Calculations on K2NiF4-type dicalcium silicate (+1% (100) biaxial strain) with PBE0 yield a calculated band gap of 6.86 eV. Calculations on BiSrAsO6 (space group P312) (+2.4% biaxial strain in (0001), no Poisson relaxation) with r²SCAN yield an energy relative to the unstrained cell of 16.25 meV/atom and a mean in-plane stress, positive in tension of 7.247 GPa. Calculations on RhB2 (space group Pmmn) with PBEsol+DMFT yield a largest lasting moment of a d shell in the paramagnet of 0.049 μB, a largest instantaneous moment of a d shell of 1.288 μB and a mass enhancement of the quasiparticles of 1.051. With r2SCAN+D3(BJ), we obtain for Ca2Sn3O8 (space group C2/m) (+2% uniaxial strain along [010]) a mean electronic relative permittivity of 3.460 and a long-wavelength refractive index (mean over directions) of 1.860. With r²SCAN, we obtain for Al9RhMoW (space group P312) a resistivity from phonons at 300 K (in the basal plane) of 40.03 μΩ cm, a resistivity from phonons at 300 K (along c) of 57.65 μΩ cm, an electron-phonon coupling constant λ of 0.299 and an electrons' mean free path at 300 K of 8.222 nm. Calculations on Ag2RbCl3 (space group Immm) with r²SCAN yield a lowest optical phonon at the zone centre (negative if imaginary) of 30.84 cm⁻¹, a mean electronic relative permittivity of 3.316 and a long-wavelength refractive index (mean over directions) of 1.821. With PET-OMat-S (machine-learned potential), we obtain for Ir2FeMo (space group I-4m2) an energy of formation of -0.16 eV per atom. With DD-PBE0, we obtain for Ag2Sc2Ba2Te5Se (space group Amm2) a calculated band gap of 1.02 eV. Calculations on WC-type niobium nitride (space group P-6m2) (-3% [11-20] uniaxial strain) with r²SCAN yield a volume of 10.7 Å³ per atom. Measurements on unstrained NbN (P-6m2) find a volume of 10.44 Å³/atom (diffraction). Calculations on MoV5 (space group P-3m1) (+2.4% biaxial strain in (0001), no Poisson relaxation) with PET-OMAD-S (machine-learned potential) yield a lowest optical phonon at the zone centre (negative if imaginary) of 140.1 cm⁻¹. Calculations on NbMg5O6 (space group C2/m) with r²SCAN (remark: doubtful: a missing or small moment may come from starting with too little spin, or none) yield a density of states within about 0.4 eV of the Fermi level of 0.573 states/eV per atom. Calculations on La5YO9 (space group P3m1) with GW (G0W0@PBEsol) yield a calculated band gap of 5.66 eV. Calculations on TiZr4ScSi4 (space group P4/m) with HISS+SOC yield a calculated band gap of 0.00 eV. With GGA-PBEsol, we obtain for orthorhombic CsPbBr3 (space group Pnma) a lowest optical phonon at the zone centre (negative if imaginary) of 18.68 cm⁻¹, a mean electronic relative permittivity of 4.087 and a long-wavelength refractive index (mean over directions) of 2.022. Calculations on Ga3C (space group R-3m) with HSE yield a density of states within about 0.2 eV of the Fermi level of 0.259 states/eV per atom and a mean Fermi velocity of 9.308 10⁵ m/s. Calculations on ordered Na0.5Li1.5Te (space group P-4m2) with GGA-PBEsol (remark: without LO-TO splitting) yield a top optical phonon of 349 cm⁻¹. Calculations on half-Heusler PtTiGe (space group F-43m) (+1.5% (110) biaxial strain) with PET-MAD-S 1.6 (machine-learned potential) yield an energy relative to the unstrained cell of 6.382 meV/atom and a mean in-plane stress, positive in tension of 3.792 GPa. Calculations on rock-salt aluminum nitride (-1.2% (001) biaxial strain) with SCAN+rVV10 yield a volume of 8.0 Å³ per atom. Experiment gives unstrained AlN (P63mc) a volume of 10.43 Å³/atom (diffraction). Calculations on Au2IrCoSr8 (space group I4/mmm) with BLYP yield a density of states within about 0.4 eV of the Fermi level of 0.851 states/eV per atom. Calculations on Ag3Pt (space group Pm-3m) (+1% [001] uniaxial strain) with HISS yield a lowest optical phonon at the zone centre (negative if imaginary) of 111.5 cm⁻¹. Calculations on ReB2-type ruthenium diboride with WC yield a density of states within about 0.2 eV of the Fermi level of 0.365 states/eV per atom. Calculations on MgBa5 (space group P-62m) with HISS+SOC yield a calculated band gap of 0.00 eV. Calculations on SrAlSiO4F (space group C2/c) with GGA-PBEsol yield an energy of formation of -3.19 eV per atom. Calculations on AcSeCl (space group F-43m) with r²SCAN yield a mean electronic relative permittivity of 4.553, a long-wavelength refractive index (mean over directions) of 2.134 and a birefringence (extraordinary less ordinary index) of 0.000.